GaTlSSe, point defect Cd<sub>Tl</sub> in a sheet, Cd doping level: 25%
functional: GGA-PBE
remark: doubtful
work function Φ: 5.62 eV

ordered W<sub>0.75</sub>Mo<sub>0.25</sub>(010) surface in No. 11, t<sub>film</sub> = 6.7 Å
functional: GGA-PBEsol
work function Φ: 4.94 eV

NbTa<sub>2</sub>Ti<sub>3</sub>C<sub>6</sub>(100) surface in No. 12, t<sub>film</sub> = 4.7 Å
functional: GGA-PBE
work function Φ: 4.02 eV

ordered PtGe<sub>0.5</sub>Si<sub>0.5</sub>(100) surface in No. 51, t<sub>film</sub> = 9.9 Å
functional: GGA-PBEsol
work function Φ: 4.87 eV

eta-Fe<sub>2</sub>C(001) surface, t<sub>film</sub> = 4.2 Å
functional: GGA-PBEsol
work function Φ: 4.69 eV

Ag<sub>3</sub>Ni<sub>2</sub>, (100)-cut slab, around 8 angstroms thick, outermost silver swapped out for copper
functional: GGA-PBEsol
work function Φ: 4.87 eV

ordered PdGe<sub>0.5</sub>Si<sub>0.5</sub>(100) surface in No. 31, t<sub>film</sub> = 7.0 Å
functional: GGA-PBE
work function Φ: 4.46 eV

CaSi, (001)-cut slab, around 10 Å in thickness
functional: GGA-PBE
work function Φ: 3.40 eV

monoclinic SnCu<sub>2</sub>S<sub>3</sub>(010) surface, t<sub>film</sub> = 5.7 Å
functional: GGA-PBEsol
remark: doubtful
work function Φ: 4.93 eV

LiBC5, (010) film, about 12 Å thick ({10-10} on the underlying hexagonal axes), with Ge for the outermost C
functional: GGA-PBE
work function Φ: 3.45 eV

IrTe2 in P-3m1, (10-10) surface, 10.2 Å film
functional: GGA-PBE
work function Φ: 4.72 eV
measured: IrTe2 (P-3m1): work function 5.3 eV (single crystal, (001) face, 298 K, photoemission secondary-electron edge)

MoW<sub>2</sub>Si<sub>6</sub>(001) surface in No. 21, t<sub>film</sub> = 19.9 Å
functional: DFT-LDA
work function Φ: 4.72 eV